Simulation summary

At the r2SCAN+rVV10 level, KCu3Se2 [P-3m1] shows a lowest optical vibration of 56 cm⁻¹, a highest vibration at Γ, with the longitudinal shift of 347 cm⁻¹ and a total width of the hyperbolic ranges of 41 cm⁻¹.

According to r²SCAN, Cu2CaBa2O6 [No. 139] has a magnetic moment of 0.00 μB per atom.

Experiment gives OsMo3 (Pm-3n) a superconducting temperature of 12.7 K (A15, highest reported, composition may deviate from 3:1). According to anisotropic Eliashberg theory in PBEsol, Cr3Si-type OsMo3 has a superconducting temperature by anisotropic Eliashberg theory of 16.6 K.

At the r2SCAN+rVV10, from the Fermi surface level, PdLaH4 [No. 174] shows a mean plasma frequency of 3.33 eV.

At the r²SCAN level, ZrMgHo2As4 [No. 123] shows a formation energy of -1.34 eV per atom.

At the PBEsol level, Ni4Ho3NaB16 [No. 119] shows a density of 6.57 g/cm³ and a states at Fermi level of 0.15 per eV per atom.

At the HSE06 level, Bi2LaO4I [No. 123] shows a theoretical least direct gap of 2.54 eV.

According to r²SCAN, Ga4Ti2Lu [No. 139] has a theoretical band gap of 0.00 eV.

According to PBEsol, Li2MoO4·H2O [No. 4] has a formation energy of -1.85 eV per atom.

At the r²SCAN level, silver bismuth telluride [No. 166] (temperature: 300, doping: 20) shows a two-signed Seebeck coefficient at 300 K of 0 μV/K.

Experimentally, NbSbO4 (Pna21) has a band gap of 3.12 eV (powder). According to HSE06, NbSbO4 [No. 9] has a theoretical band gap of 3.66 eV.

According to HSE06 with spin-orbit coupling, Li2GeTe3 [No. 36] has a valley splitting of the valence edge in HSE06 of 0.000 meV and an excess of the least direct gap over the band gap with spin-orbit coupling in HSE06 of 0.41 eV.

At the r2SCAN+rVV10 level, TcLaN2 [No. 123] shows a formation energy of -1.11 eV per atom.

According to r²SCAN, Ga7Pt3 [No. 229] has a magnetic moment of 0.00 μB per atom.

At the r2SCAN+rVV10 level, Cd2PI [No. 115] shows a theoretical least direct gap of 1.33 eV.

According to r²SCAN, Sr2AsCl [I41/amd] has a magnetic moment of 0.00 μB per atom.

According to r²SCAN, Th2GeN2Te2 [R-3m] has an electronic permittivity of 12.67.

According to optB86b-vdW, PtPdLi2 [No. 166] has a volume of 13.7 Å³ per atom.

At the r2SCAN+rVV10 level, Hf2N2Se [No. 194] (temperature: 300) shows a lattice thermal conductivity in its best direction at 300 K by the Boltzmann equation in r2SCAN of 22.68 W/(m K), a lattice thermal conductivity in r2SCAN with dispersion forces at 300 K in the worst direction of 10.08 W/(m K), a ratio of the lattice thermal conductivity in r2SCAN with dispersion forces at 300 K in the best direction to that in the worst of 2.3, a mean lattice thermal conductivity with one isotope of each element at 300 K by the Boltzmann equation in r2SCAN of 20.21 W/(m K), a mean width of the phonons, as a share of their frequency, in r2SCAN with dispersion forces at 300 K of 0.6 % and a share of the lattice thermal conductivity that is tunnelling between modes at 300 K by the Boltzmann equation in r2SCAN of 1 %.

At the HSE06 level, InGaSe2 [Pmn21] shows a theoretical band gap of 1.70 eV.

According to perturbation theory for the dielectric response (r2SCAN), KSrP [Pnma] has an electronic permittivity behind the polarons of 5.34.

According to r2SCAN with spin-orbit coupling, WTa2Bi2K2O12 [No. 7] has a spin splitting at the valence edge in r2SCAN of 0.000 meV, a linear coefficient of the valence edge's spin splitting in r2SCAN of 0.00 eV Å, a share of Rashba's pattern in the valence edge's spins in r2SCAN of 0.0 %, a spin splitting at the conduction edge in r2SCAN of 227 meV and a linear coefficient of the conduction edge's spin splitting in r2SCAN of 0.87 eV Å.

Experimentally, BaTeO3 (P21/m) has a band gap of 3.7 eV (powder, diffuse reflectance). At the HSE06 level, barium tellurite [No. 11] shows a theoretical band gap of 3.89 eV.

At the HSE06 level, Cs3NaGe4 [Cmcm] shows a theoretical band gap of 1.48 eV.

At the r2SCAN+rVV10 level, PrRh3B2 [P6/mmm] shows a highest plasma frequency of 7.09 eV and a ratio of the highest to the middle plasma frequency of 2.2.

At the a learned potential, harmonic, on a structure that the potential relaxed and DFT didn't level, ZrVPO7 [R-3] shows a lowest optical phonon at Γ (negative if imaginary) by a learned potential of 31 cm⁻¹, a highest phonon at Γ without the LO shift by a learned potential of 1248 cm⁻¹ and a top of the phonon spectrum by a learned potential of 1248 cm⁻¹.

At the PBEsol, harmonic level, Ca2NiFeO6 [R-3] shows a lowest optical phonon at Γ (negative if imaginary) by PBEsol of 50 cm⁻¹, a highest phonon at Γ without the LO shift by PBEsol of 660 cm⁻¹, a lowest phonon among the waves that double the cell (negative if imaginary) by PBEsol of 68 cm⁻¹, a most imaginary phonon (negative, or 0 if there is none) by PBEsol of 0 cm⁻¹, a top of the phonon spectrum by PBEsol of 660 cm⁻¹ and a mean phonon frequency by PBEsol of 313 cm⁻¹.

At the r²SCAN level, ZrCs2As2O6 [No. 164] shows a static dielectric constant of 13.5.

Measurements on Cr2S3 (β, R-3) find an ordered moment of 1.72 μB (for Cr, 4.2 K, Cr I site). At the r²SCAN level, Cr2S3 [R-3c] shows a largest atomic moment of 2.79 μB, a magnetisation of 0.82 T and a lead of parallel spins over the best other order of 24.4 meV per magnetic atom.

At the r2SCAN+D4 level, Th2AsO5F [No. 2] shows a theoretical band gap of 4.44 eV.

According to r2SCAN, from the optical spectrum, Cd2Hg [No. 139] has a plasma energy of the free electrons of 8.01 eV.

At the r²SCAN level, Al6B19O30N5 [No. 160] shows a density of 3.30 g/cm³, an energy above competing phases of 40 meV/atom and a cohesive energy of 6.66 eV/atom.